| crystal | space group | case | functional | remark | result | expt. |
|---|---|---|---|---|---|---|
| CoFe | Imma | - | EAM (force field) | - | volume 11.4 Å^3/atom | CoFe (Pm-3m): volume 11.66 Å³/atom (diffraction) |
| LaYTa2O8 | P2 | Nb substituting for Ta (site 1 of 2), 1 in 4 | DFT-PBEsol | - | energy of substitution 0.44 eV | - |
| NaLiAl2O4 | Pc | Mg substituting for Li, 1 in 4 | PBE+D3 | doubtful: it includes the strain energy of another functional's geometry | energy of substitution 1.57 eV | - |
| ordered Ta0.5Nb0.5C(11-20) slab | P-6m2 | 7.4 Å film | DFT-PBEsol | - | specific surface energy 2.56 J m-2 | - |
| In2GaAl2P5 | R3m | Zn substituting for In (site 1 of 2), 1 in 8 | DFT-PBEsol | - | a-axis length 3.948 angstrom; lattice parameter c 48.79 angstrom; mean distance between the dopant and its 4 nearest neighbours 2.345 angstrom; relative variation of the volume per atom -1.516 % | - |
| AgCdIn | Fmmm | - | DFT (LDA) | - | electronic DOS in a window of about ±0.2 eV centered on the Fermi energy 0.310 states/eV per atom | - |
| scheelite-type lead(II) tungstate(001) slab | - | 11.9 Å film | DFT-PBEsol | - | E_vac − E_CBM 4.17 eV | - |
| β-Ge3N4 | P63/m | neutral F interstitial, 28-atom cell | DFT-PBEsol | doubtful: the moment doesn't fit the electron count, so bands are partly filled on this k-mesh | total spin moment ms of the cell 0.578 Bohr magnetons; maximum atom-resolved spin moment 0.184 Bohr magnetons | - |
| potassium chloroplatinite | P4/mmm | neutral vacancy on the K sublattice, 28-atom cell | DFT-PBEsol | - | total spin moment ms of the cell 0.999 Bohr magnetons; maximum atom-resolved spin moment 0.147 Bohr magnetons | - |
| BiSSbTe2 | R3m | free-standing 2D crystal, 3 layers | r²SCAN+D3(BJ) | doubtful | valence band maximum below the vacuum level 4.81 eV | - |
| BaSrTi2O6 | Cm | Ca substituting for Ba, 1 in 4 | DFT-PBEsol | - | energy of substitution 0.23 eV | - |
| CoO2Pd delafossite(10-10) slab | - | 6.6 Å film | DFT-PBE | - | electron work function 5.00 eV | CoO2Pd (R-3m): work function 7.8 eV (single crystal, (0001) face, scanning tunnelling microscopy) |
| PtPdSi | P-62m | - | DFT-PBE | - | enthalpy of formation -0.71 eV/atom | - |
| NbPt2 | Immm | (110) surface, 9.1 Å film | DFT (LDA) | - | electron work function 5.12 eV | - |
| CdInAlO4 | R3m | (11-20) surface, 8.4 Å film | DFT-PBE | - | calculated lowest direct bandgap 1.195 eV | - |
| CdCs2O6Se2 | R-3m | - | DFT (LDA) | - | volume 17.8 Å^3/atom | volume 18.52 Å³/atom (298 K, diffraction) |